Simulation summary

formula & symmetry & system & theory & remark & result & expt. \\
\hline
Ni2FeMn(110) surface & Pmmm, #47 & 8.3 Å thick & GGA-PBE & - & surface energy σ 1.83 J m-2 & - \\
zincblende indium(III) antimonide(110) surface & - & 4.7 Å thick & revPBE & doubtful: it includes the strain energy of another functional's geometry & surface energy σ 0.22 J m-2 & - \\
zincblende gallium(III) phosphide & - & - & GGA-PBE & - & average volume per atom 21.3 A^3/atom & volume = 20.24 Å³/atom (diffraction) \\
zincblende indium(III) phosphide(110) surface & - & 6.2 Å thick & HSE06@PBE & - & IP 5.59 eV & ionisation energy = 5.69 eV ((110) face, photoelectric threshold) \\